DFT results

Li2TaAsO6 (space group R3, rhombohedral)
functional: MACE-MPA-0 (machine-learned potential)
formation energy: -2.23 eV/atom

SrSiSb (space group R3, rhombohedral)
functional: DFT-PBE
density of states within about 0.4 eV of the Fermi level: 0.429 states/eV per atom

Pb2ZrHfO6 (space group Pmm2, orthorhombic)
functional: hybrid DFT (HSE06)
calculated smallest direct gap: 3.719 eV

In3Te2S (space group P-3m1, trigonal)
functional: DFT-PBE
density of states within about 0.2 eV of the Fermi level: 0.445 states/eV per atom

SnSi3C2Ge2 (space group Amm2)
functional: MACE-MPA-0 (machine-learned potential)
remark: doubtful: it relaxed to a cell whose proportions differ from the given one's by over 8%
volume: 16.7 Å³/atom

TiHf2NbO8 (space group Cmm2, orthorhombic)
functional: DFT (LDA)
volume: 11.5 Å³/atom

MoS3, sheet, +1.5% uniaxial strain along a shortest lattice vector
functional: hybrid DFT (HSE06)
remark: doubtful: the cells may differ in a second way, such as a distortion that only some of them made, so their differences needn't come from the stated change
calculated smallest direct gap: 2.116 eV

FePt3Ni2 (space group Pmmm)
functional: DFT-PBE
net magnetic moment: 0.91 μB/atom

CoTi (space group P-3m1, trigonal), using the CoAl cell parameters
functional: DFT-PBEsol
mean distance to the nearest neighbour: 2.497 Å
mean distance from the Ti site to its 12 nearest neighbours: 2.698 Å

Al3B5N8 (space group Cm, monoclinic)
functional: DFT (r2SCAN)
volume: 7.5 Å³/atom

Cu2CaO2 (space group I41/amd, tetragonal)
functional: DFT-PBE
remark: doubtful
hole mass (harmonic mean over directions): 0.628 m_e

BiSbS3, free-standing 2D crystal, using the BiSbSe3 cell parameters
functional: DFT (r2SCAN)
calculated band gap: 0.80 eV

La2ScAlO6 (space group P4/mmm, tetragonal), P = 8 GPa
functional: DFT (r2SCAN)
mean electron effective mass: 0.57 m_e

Ag4CuNiSn2 (space group Pm, monoclinic)
functional: DFT (r2SCAN)
remark: doubtful: it includes the strain energy of another functional's geometry
formation energy: 0.09 eV/atom

B2NP (space group R3m, rhombohedral)
functional: DFT-PBE
transverse speed of sound in a polycrystal: 7.743 km/s
elastic Debye temperature: 1224 K

MnFe2Ni9 (space group P4/mmm, tetragonal), +3% biaxial strain parallel to (110)
functional: DFT-PBE
density of states within about 0.4 eV of the Fermi level: 0.844 states/eV per atom
spin polarisation near the Fermi level: -40.08 %
largest spin moment on one atom: 3.330 μB

TaVS5 (space group I4mm, tetragonal), using the TaNbS5 cell parameters
functional: DFT-PBEsol
density of states within about 0.2 eV of the Fermi level: 0.638 states/eV per atom

WN (space group I4/mmm, tetragonal), +2.4% biaxial strain parallel to (001)
functional: DFT (LDA)
volume: 11.6 Å³/atom
experimental value: unstrained WN (P-6m2): volume = 10.23 Å³/atom (diffraction)

1T-HfS2, +3% biaxial strain parallel to (0001)
functional: MACE-MPA-0+D3(BJ) (machine-learned potential)
remark: without LO-TO splitting
highest zone-center phonon frequency: 316 cm-1
experimental value: unstrained HfS2 (P-3m1): highest zone-centre phonon = 338 cm⁻¹ (Raman at room temperature)

4H-SiC (space group P63mc), +3% biaxial strain in the (0001) plane
functional: SevenNet-0 (machine-learned potential)
volume: 11.0 Å³/atom
experimental value: unstrained SiC (24-layer polytype, R3m): volume = 10.37 Å³/atom (diffraction)

Na2MnNiO3 (space group P212121, orthorhombic)
functional: DFT (r2SCAN)
net magnetic moment: 0.00 μB/atom

Li3Cr3VO8 (space group C2/m, monoclinic)
functional: PBE+U
lattice constant a: 10.21 Å
lattice constant b: 5.978 Å
lattice constant c: 5.961 Å
β of the conventional cell: 125.7 °

Sc3AlN4 (space group Cmmm, orthorhombic)
functional: DFT-PBEsol
formation energy: -1.83 eV/atom

NiAs-type PtBi (space group P63/mmc, hexagonal), P = 3 GPa
functional: rev-vdW-DF2
volume: 23.4 Å³/atom
experimental value: PtBi (P63/mmc) at ambient pressure: volume = 22.13 Å³/atom (diffraction)